Calculated properties

Calculations on InAlCl₆ (C2, monoclinic) with PET-MAD-S 1.6+D3(BJ) (machine-learned potential) (remark: without LO-TO splitting) yield a highest-frequency Γ mode without LO–TO splitting of 374 cm^-1.
Calculations on LiInSSe (I2₁2₁2₁, orthorhombic) (-3% uniaxial strain along [100]) with r2SCAN (remark: without LO-TO splitting) yield a highest-frequency Γ mode without LO–TO splitting of 365 cm^-1.
Calculations on Cu₅AgSi (P4/mmm, tetragonal) with PET-OMat-S (machine-learned potential) (remark: without LO-TO splitting) yield a highest-frequency Γ mode without LO–TO splitting of 352 cm^-1.
Calculations on delafossite silver aluminum oxide (R3̄m, rhombohedral) (+0.8% biaxial strain in the (10-10) plane) with PBEsol (remark: without LO-TO splitting) yield a highest-frequency Γ mode without LO–TO splitting of 678 cm^-1. When unstrained AgAlO2 (3-layer polytype, R-3m) is measured, the highest zone-centre phonon is 711 cm⁻¹ (powder, Raman).
Calculations on MgCd₃S₃Se (P3m1, trigonal) (at 1 GPa) with LDA (remark: without LO-TO splitting) yield a highest-frequency Γ mode without LO–TO splitting of 336 cm^-1.
With PBEsol, we obtain for HfPtPdCu (I4̄m2, tetragonal) (remark: without LO-TO splitting) a highest-frequency Γ mode without LO–TO splitting of 188 cm^-1.
Calculations on Be2CdHgTe4 (I-4) with PBEsol (remark: without LO-TO splitting) yield a highest-frequency Γ mode without LO–TO splitting of 465 cm^-1.
Calculations on In₄AsSb₃ (Pmm2, orthorhombic) with vdW-DF2 (remark: without LO-TO splitting) yield a highest-frequency Γ mode without LO–TO splitting of 170 cm^-1.
With PBEsol, we obtain for Ag3Sb (Pmmn) (+0.75% biaxial strain in the (010) plane) (remark: without LO-TO splitting) a highest-frequency Γ mode without LO–TO splitting of 144 cm^-1.
With r2SCAN, we obtain for Sc₂MnNiAu₈ (I4/mmm, tetragonal) (remark: without LO-TO splitting) a highest-frequency Γ mode without LO–TO splitting of 247 cm^-1.
With optB88-vdW, we obtain for ZrIrCuIn (F-43m) (remark: without LO-TO splitting) a highest-frequency Γ mode without LO–TO splitting of 178 cm^-1.
Calculations on NaIn₃P₂Te₂ (P4̄m2, tetragonal) (-3% biaxial strain in the (001) plane) with PBEsol (remark: without LO-TO splitting) yield a highest-frequency Γ mode without LO–TO splitting of 322 cm^-1.